Task: estimate the GGA-PBE result for LaCo4Si4 (I4/m).
Answer: incompressibility 149 GPa

Task: estimate the GGA-PBE result for Zr2Pt3Ga2 (P6_3/mmc).
Answer: calculated density 12.24 g/cm3, decomposition energy ΔE_d (compound minus competing phases) 50 meV per atom, atomisation energy per atom 5.83 eV atom⁻¹ and total density of states (TDOS) at E_F 0.65 per eV per atom

Task: estimate the HSE result for ScHS2 (Cmc21).
Answer: calculated smallest direct band-gap energy E_g,dir 2.84 eV

Task: estimate the r²SCAN result for NiMn3Se4 (Pmn2_1).
Answer: atomic volume 23.8 Å³/atom

Task: estimate the r²SCAN result for GdBeSi (I41md).
Answer: magnetic moment per atom 2.53 μB per atom

Task: estimate the r2SCAN+rVV10 result for Th(PO2F2)(PO4) (P21/c).
Answer: E_form -3.10 eV atom⁻¹

Task: estimate the r2SCAN+U result for FeCrSiO5 (C2/c).
Answer: magnetic moment per atom 0.25 μB per atom

Q: What does r²SCAN give for LuAgIn (P-62m) (nonmagnetic calculation)?
A: The E_form is -0.43 eV atom⁻¹.

Q: What does r²SCAN give for NaInTe2 (I4/mcm)?
A: The calculated smallest direct band-gap energy E_g,dir is 1.16 eV.

Task: estimate the r²SCAN result for Cs2AgRhCl6 (Fm-3m).
Answer: E_form -1.45 eV atom⁻¹

Q: What does r2SCAN+U give for LiAgCrF6 (C2/c)?
A: The magnetic moment per atom is 0.44 μB per atom.

Q: What does GGA-PBE give for Sr2IrSi5 (Amm2)?
A: The calculated density is 5.24 g/cm3, the decomposition energy ΔE_d (compound minus competing phases) is 7 meV per atom, the atomisation energy per atom is 4.68 eV atom⁻¹ and the total density of states (TDOS) at E_F is 0.39 per eV per atom.

Task: estimate the HSE result for BaReO4Br (Pmn2_1).
Answer: calculated energy band gap 3.83 eV

Q: What does r²SCAN give for Cs2KBiF6 (Fm-3m)?
A: The calculated density is 4.73 g/cm3 and the atomisation energy per atom is 3.83 eV atom⁻¹.

Q: What does GGA-PBE give for Ho3W2B10 (P2/m)?
A: The incompressibility is 208 GPa.

Task: estimate the GGA-PBE result for Pd8As (Cmmm).
Answer: E_form -0.17 eV atom⁻¹

Q: What does r2SCAN+rVV10 give for CsSbTeO6 (Imma)?
A: The G is 91 GPa and the tensile modulus is 223 GPa.

Q: What does evGW0 give for MgZnSi2P4 (Pc)?
A: The calculated energy band gap is 2.55 eV.

Q: What does r²SCAN give for ZrNi4In (F-43m)?
A: The maximum local moment m_max is 0.08 Bohr magnetons, the saturation magnetization is 0.03 T and the magnitude of the spin polarization at the Fermi level is 19 %.

Task: estimate the GGA-PBE result for LaHfTa2N5 (Cmcm).
Answer: calculated energy band gap 0.00 eV

Task: estimate the HSE result for BaIBr (Pnma).
Answer: calculated smallest direct band-gap energy E_g,dir 4.50 eV and calculated density 5.02 g/cm3
Experimentally, it has an optical gap of 5.35 eV (exciton peak in VUV luminescence excitation spectrum). Experimentally, BaIBr (Pnma) has a density of 5.2 g/cm³ (single crystal, Eu-doped).

Q: What does r²SCAN give for MoTc2 (P63/mmc)?
A: The calculated density is 10.91 g/cm3, the decomposition energy ΔE_d (compound minus competing phases) is 167 meV per atom, the atomisation energy per atom is 5.89 eV atom⁻¹ and the total density of states (TDOS) at E_F is 1.16 per eV per atom.

Task: estimate the r²SCAN result for Th2Ni2In (Cmmm).
Answer: calculated density 10.48 g/cm3, decomposition energy ΔE_d (compound minus competing phases) 13 meV per atom, atomisation energy per atom 5.23 eV atom⁻¹ and total density of states (TDOS) at E_F 0.75 per eV per atom

Task: estimate the r2SCAN+U result for LiVMoO6 (P2).
Answer: calculated density 2.34 g/cm3 and decomposition energy ΔE_d (compound minus competing phases) 60 meV per atom

Q: What does r2SCAN+U give for LaAc3Fe4O12 (R32)?
A: The maximum local moment m_max is 3.92 Bohr magnetons, the saturation magnetization is 0.00 T and the ferromagnetic stabilization energy relative to the lowest competing magnetic order is -266 meV per magnetic atom.

Q: What does HSE give for SmFeO3 (R3c) (remark: 4f levels left out)?
A: The calculated energy band gap is 3.86 eV.
Measurements on SmFeO3 (Pnma) find an optical gap of 2.06 eV.

Task: estimate the GGA-PBE result for CuFeCl4 (P-42c).
Answer: maximum local moment m_max 3.53 Bohr magnetons, saturation magnetization 0.00 T and ferromagnetic stabilization energy relative to the lowest competing magnetic order -18 meV per magnetic atom

Q: What does r²SCAN give for YScO3 (Ibca)?
A: The E_form is -3.83 eV atom⁻¹.

Task: estimate the r2SCAN+U result for LiNbO3-type FeScO3 (R3c).
Answer: G 85.5 GPa and tensile modulus 224 GPa

Task: estimate the r²SCAN result for YBeC (P6_3/mmc).
Answer: incompressibility 145 GPa

Task: estimate the r²SCAN result for K5Se3 (I4/m).
Answer: E_form -1.25 eV atom⁻¹

Task: estimate the GGA-PBEsol result for MnNb2O7 (C2/c).
Answer: calculated energy band gap 0.85 eV